First-principles data

compound & symmetry & case & functional & result & expt. \\
\hline
Mo2Se3Te & P3m1 & - & LDA & calculated widest DOS gap near the Fermi level E$_F$ 0.678 eV; calculated ε(lowest unoccupied) − ε(highest occupied) 0.678 eV & Mo2Se3Te (alloy, P63/mmc): optical gap 1.42 eV (1 layer, photoluminescence peak) \\
AgCNS & Pnnm & Se substituting for N, 12.5% Se & HSEsol & calculated widest DOS gap near the Fermi level E$_F$ 1.897 eV; calculated ε(lowest unoccupied) − ε(highest occupied) 1.897 eV; total magnetization of the cell 1 μB; maximum local spin moment 0.372 μB & AgCNS (C2/c): band gap 3.4 eV (powder, nanostructure, diffuse reflectance) \\